Calculated properties

stannite AZTS, -1% biaxial strain in the (110) plane | DFT-PBEsol (remark: without LO-TO splitting) | highest optical phonon frequency at Γ 333 cm-1
ScSnTe (P4/nmm), at 2 GPa | DFT-r2SCAN (remark: without LO-TO splitting) | highest optical phonon frequency at Γ 198 cm-1
In2S2Te2Y (Cm, #8), on the lattice of ScIn2Te2S2 | PET-OMAD-S (machine-learned potential) (remark: without LO-TO splitting) | highest optical phonon frequency at Γ 247 cm-1
Al2As3Ga2N (Cm, #8) | DFT-PBEsol (remark: without LO-TO splitting) | highest optical phonon frequency at Γ 520 cm-1
cubic Laves phase Co2Nb | HSE12 (remark: without LO-TO splitting) | highest optical phonon frequency at Γ 414 cm-1
GeO6TiZn2 (R3, #146) | DFT-PBEsol (remark: without LO-TO splitting) | highest optical phonon frequency at Γ 744 cm-1
BrCl3CsCu2Rb (Cm, #8) | DFT-HSE06 (remark: without LO-TO splitting) | highest optical phonon frequency at Γ 219 cm-1
GeO4Pt (Cmmm, #65) | MACE-MPA-0 (machine-learned potential) (remark: without LO-TO splitting) | highest optical phonon frequency at Γ 682 cm-1
Cd2MgTe4Zn (Cm, #8), +1.5% biaxial strain in the (010) plane | DFT-r2SCAN (remark: without LO-TO splitting) | highest optical phonon frequency at Γ 253 cm-1
C4CaN4PbS4 (C2, #5) | DFT-HSE06 (remark: without LO-TO splitting) | highest optical phonon frequency at Γ 2152 cm-1
AlInS5Te (P1, #1) | PET-MAD-S 1.6 (machine-learned potential) (remark: doubtful: this method may have relaxed the cell to another structure than the given one; without LO-TO splitting) | highest optical phonon frequency at Γ 483 cm-1
magnesium selenide (MgSe) (P42/mnm, #136) | BEEF-vdW (remark: without LO-TO splitting) | highest optical phonon frequency at Γ 302 cm-1
dipotassium peroxide (KO) (C2/m, #12) | DFT-PBEsol (remark: without LO-TO splitting) | highest optical phonon frequency at Γ 858 cm-1 [observed: KO (Cmce): highest zone-centre phonon 762 cm⁻¹ (powder, Raman)]
Ag2SSnTe2 (P3m1, #156) | DFT-r2SCAN (remark: without LO-TO splitting) | highest optical phonon frequency at Γ 197 cm-1
Sn4SiGe3 (Cm) | DFT-r2SCAN (remark: without LO-TO splitting) | highest optical phonon frequency at Γ 357 cm-1
Bi3SbSe2Te4 (R3m, #160), +1.5% uniaxial strain along [1-100] | r2SCAN+D3(BJ) (remark: without LO-TO splitting) | highest optical phonon frequency at Γ 172 cm-1
hexagonal tungsten silicide, +2% biaxial strain in the (10-10) plane | PET-MAD-S 1.6+D3(BJ) (machine-learned potential) (remark: without LO-TO splitting) | highest optical phonon frequency at Γ 423 cm-1 [observed: WSi2 (I4/mmm): highest zone-centre phonon 450 cm⁻¹ (film, Raman scattering)]
AsGaIn2Sb2 (P3m1, #156) | rev-vdW-DF2 (remark: without LO-TO splitting) | highest optical phonon frequency at Γ 203 cm-1
Ta3V2W (Cmmm, #65) | DFT-PBEsol (remark: without LO-TO splitting) | highest optical phonon frequency at Γ 242 cm-1
ordered Sn0.6Ge0.4S2 (P-3m1, #164), -2.4% biaxial strain in the (0001) plane, other dimensions held | rVV10 (remark: without LO-TO splitting) | highest optical phonon frequency at Γ 366 cm-1
ordered SrSe0.8Te0.2 (Immm, #71), on the lattice of Ba5Se4Te | DFT-PBEsol (remark: without LO-TO splitting) | highest optical phonon frequency at Γ 147 cm-1
yttrium sulfide fluoride (YSF) (Pnma, #62), -2% biaxial strain in the (001) plane | DFT-PBEsol (remark: without LO-TO splitting) | highest optical phonon frequency at Γ 453 cm-1
AlIn3Y6Zn2 (I4mm, #107) | DFT-PBEsol (remark: without LO-TO splitting) | highest optical phonon frequency at Γ 231 cm-1
CdHgZnS3 (Cm) | DFT-r2SCAN (remark: without LO-TO splitting) | highest optical phonon frequency at Γ 311 cm-1